Calculated properties

When a 2D slab of ordered Ge0.5Sn0.5SSe (+2.4% biaxial strain in its plane) is calculated with PBE+D3(BJ), the mean electron effective mass is 0.33 electron masses.
When Au2Pb [Fd-3m] is calculated with revPBE, the volume is 22.9 Å³ per atom. As measured, Au2Pb (Fd-3m) has a volume of 20.75 Å³/atom (diffraction).
We ran LDA on cubic PbCsBr3 (+1.5% uniaxial strain along [110]) and found that its calculated band gap is 1.44 eV.
When CrNiO4 [Cmcm] is calculated with PBE, the net magnetic moment is 0.33 μB per atom.